Calculated properties

According to HSE06, Sr2ZnWO6 in I4/m has an electronic permittivity of 4.15, a refractive index of 2.04, a birefringence of 0.009, a reflectance below the gap of 0.117 and an electronic polarisability of 15.3 Å³ per formula unit.
At the HSE06 level, CuIn2PSe2 in I-4m2 shows an electronic permittivity of 8.60, a refractive index of 2.93, a birefringence of 0.047, a reflectance below the gap of 0.241 and an electronic polarisability of 25.3 Å³ per formula unit.
According to HSE06, Ba2MnTe3 in Pnma has an electronic permittivity of 6.07, a refractive index of 2.46, a birefringence of 0.020, a reflectance below the gap of 0.179 and an electronic polarisability of 32.7 Å³ per formula unit.
According to HSE06, Zn2CrN3 in Cmc21 has an electronic permittivity of 8.41, a refractive index of 2.90, a birefringence of 0.090, a reflectance below the gap of 0.237 and an electronic polarisability of 11.5 Å³ per formula unit.
According to r2SCAN, Ga2SeS2 in Cc has an electronic permittivity of 5.79, an ionic permittivity of 3.85, a refractive index of 2.41, a birefringence of 0.085, a reflectance below the gap of 0.170 and an electronic polarisability of 17.1 Å³ per formula unit.
According to HSE06, CsPdCl3 in Ibam has an electronic permittivity of 3.19, a refractive index of 1.79, a birefringence of 0.384, a reflectance below the gap of 0.080 and an electronic polarisability of 15.0 Å³ per formula unit.
At the r²SCAN and HSE06 level, LiO2 in Pbca shows an electronic permittivity of 2.50, an ionic permittivity of 10.8, a refractive index of 1.58, a birefringence of 0.135, a reflectance below the gap of 0.051 and an electronic polarisability of 2.28 Å³ per formula unit.
At the r²SCAN+U and HSE06 level, VB2O4 in C2/c shows an electronic permittivity of 3.55, an ionic permittivity of 3.21, a refractive index of 1.88, a birefringence of 0.125, a reflectance below the gap of 0.094 and an electronic polarisability of 6.16 Å³ per formula unit.
At the r2SCAN level, Ba5Ta4O15 in P-3m1 shows an electronic permittivity of 4.39, an ionic permittivity of 34.5, a refractive index of 2.10, a birefringence of 0.109, a reflectance below the gap of 0.125 and an electronic polarisability of 43.7 Å³ per formula unit.
According to HSE06, Pb3Cd3(BO3)4 in P6_3/m has an electronic permittivity of 3.71, a refractive index of 1.93, a birefringence of 0.014, a reflectance below the gap of 0.100 and an electronic polarisability of 34.5 Å³ per formula unit.
At the r2SCAN level, Mg2Ta2O7 in P-1 shows an electronic permittivity of 3.68, an ionic permittivity of 12.4, a refractive index of 1.92, a birefringence of 0.165, a reflectance below the gap of 0.099 and an electronic polarisability of 15.6 Å³ per formula unit.
At the r2SCAN level, KY(BH4)4 in Cmcm (remark: has imaginary modes) shows an electronic permittivity of 2.30, a refractive index of 1.52, a birefringence of 0.001, a reflectance below the gap of 0.042, an electronic polarisability of 18.2 Å³ per formula unit and a highest polar longitudinal frequency of 2588 cm-1.
At the r2SCAN level, ZrVO4F in C2/m shows an electronic permittivity of 4.14, an ionic permittivity of 10.8, a refractive index of 2.04, a birefringence of 0.105, a reflectance below the gap of 0.116 and an electronic polarisability of 11.5 Å³ per formula unit.
At the r²SCAN and r²SCAN+rVV10 level, TlF in P4/nmm shows an electronic permittivity of 4.47, an ionic permittivity of 21.6, a refractive index of 2.11, a birefringence of 0.037, a reflectance below the gap of 0.128 and an electronic polarisability of 5.21 Å³ per formula unit. Experiment gives TlF (Pbcm) a refractive index of 2.055 (at 589 nm).
According to r2SCAN, Mg2Sn3O8 in P6_3mc has an electronic permittivity of 3.51, an ionic permittivity of 5.49, a refractive index of 1.87, a birefringence of 0.177, a reflectance below the gap of 0.093 and an electronic polarisability of 17.1 Å³ per formula unit.
According to r²SCAN+U and HSE06, Sr3CaNi2W2O12 in P1 has an electronic permittivity of 4.36, an ionic permittivity of 14.9, a refractive index of 2.09, a birefringence of 0.008, a reflectance below the gap of 0.124 and an electronic polarisability of 30.6 Å³ per formula unit.
According to HSE06, chalcopyrite MgSiP2 has an electronic permittivity of 7.46, a refractive index of 2.73, a birefringence of 0.042, a reflectance below the gap of 0.215 and an electronic polarisability of 13.6 Å³ per formula unit. In the lab, MgSiP2 (I-42d) shows an electronic permittivity of 7.423 (single crystal, in the basal plane, ellipsometry).
According to r2SCAN, Ca8PtN4 in F-43m has an electronic permittivity of 12.2, an ionic permittivity of 7.06, a refractive index of 3.49, a birefringence of 0.000, a reflectance below the gap of 0.307 and an electronic polarisability of 55.2 Å³ per formula unit.
According to r²SCAN and r²SCAN+rVV10, Sc(NH3)Cl3 in P-1 has an electronic permittivity of 2.97, an ionic permittivity of 2.74, a refractive index of 1.72, a birefringence of 0.096, a reflectance below the gap of 0.071 and an electronic polarisability of 12.5 Å³ per formula unit.
According to HSE06, RhS2O6F2 in P-1 has an electronic permittivity of 2.58, a refractive index of 1.60, a birefringence of 0.152, a reflectance below the gap of 0.054 and an electronic polarisability of 12.0 Å³ per formula unit.
At the HSE06 level, Ba6Ni7F26 in Immm shows an electronic permittivity of 2.45, a refractive index of 1.57, a birefringence of 0.013, a reflectance below the gap of 0.049 and an electronic polarisability of 41.9 Å³ per formula unit.
According to r2SCAN, Ca5MgS6 in C2/m has an electronic permittivity of 4.66, an ionic permittivity of 7.94, a refractive index of 2.16, a birefringence of 0.001, a reflectance below the gap of 0.135 and an electronic polarisability of 35.0 Å³ per formula unit.
At the HSE06 level, RbCrO3Cl in P2_1/c shows an electronic permittivity of 2.62, a refractive index of 1.62, a birefringence of 0.031, a reflectance below the gap of 0.056 and an electronic polarisability of 10.2 Å³ per formula unit.
According to HSE06, Ag2AlSbTe4 in I-4 has an electronic permittivity of 9.95, a refractive index of 3.15, a birefringence of 0.033, a reflectance below the gap of 0.269 and an electronic polarisability of 47.8 Å³ per formula unit.
At the PBEsol+U level, Gd3RuO7 in Cmcm (remark: has imaginary modes) shows an electronic permittivity of 7.02, a refractive index of 2.65, a birefringence of 0.081, a reflectance below the gap of 0.204, an electronic polarisability of 22.5 Å³ per formula unit and a highest polar longitudinal frequency of 708 cm-1.
At the r2SCAN level, ErAsTe in Pnma shows an electronic permittivity of 18.3, an ionic permittivity of 6.75, a refractive index of 4.27, a birefringence of 0.631, a reflectance below the gap of 0.385 and an electronic polarisability of 15.1 Å³ per formula unit.
According to HSE06, SnTa2O6 in C2/c has an electronic permittivity of 5.21, a refractive index of 2.28, a birefringence of 0.167, a reflectance below the gap of 0.153 and an electronic polarisability of 16.3 Å³ per formula unit. Measurements on SnTa2O6 (C2/c) find a refractive index of 2.388 (at 589 nm, least principal value).
According to HSE06, SnC2O4 in C2/c has an electronic permittivity of 3.25, a refractive index of 1.80, a birefringence of 0.156, a reflectance below the gap of 0.082 and an electronic polarisability of 9.53 Å³ per formula unit.
At the HSE06 level, CaAg2F8 in I422 shows an electronic permittivity of 2.58, a refractive index of 1.61, a birefringence of 0.071, a reflectance below the gap of 0.054 and an electronic polarisability of 13.2 Å³ per formula unit.
According to HSE06, CaAg2SiSe4 in I222 has an electronic permittivity of 6.64, a refractive index of 2.58, a birefringence of 0.288, a reflectance below the gap of 0.194 and an electronic polarisability of 29.7 Å³ per formula unit.
According to r²SCAN+U and HSE06, Ta2VO6 in P4_2/mnm has an electronic permittivity of 5.55, an ionic permittivity of 22.1, a refractive index of 2.36, a birefringence of 0.227, a reflectance below the gap of 0.163 and an electronic polarisability of 15.0 Å³ per formula unit.
According to r²SCAN and r²SCAN+rVV10, C12H16AgBF4N4O2 in P-4 has an electronic permittivity of 2.37, an ionic permittivity of 1.48, a refractive index of 1.54, a birefringence of 0.058, a reflectance below the gap of 0.045 and an electronic polarisability of 30.3 Å³ per formula unit.